r²SCAN predicts that SnPb2STe2 in Imm2 has a volume per atom of 31 Å³/atom. PBEsol gives Co7Ag in #42 a volume per atom of 11 Å³/atom. rev-vdW-DF2 predicts that TeF6 in #229 (under 6 GPa pressure) has a volume per atom of 15 Å³/atom. r2SCAN+rVV10 gives Ag3NbP2Cl2 in Fmm2 a volume per atom of 21 Å³/atom. OFR2 gives SrCd6Zn4 in #187 a volume per atom of 20 Å³/atom. HSE06 predicts that HfFeGa2 in #63 (remark: doubtful) has a volume per atom of 16 Å³/atom. Measurements on HfFeGa2 (Pnma) find a volume of 15.50 Å³/atom (diffraction). r²SCAN predicts that Li3BiO4 in #13 has a volume per atom of 10 Å³/atom. PBEsol predicts that InLaGe2O7 in C2/m has a volume per atom of 14 Å³/atom.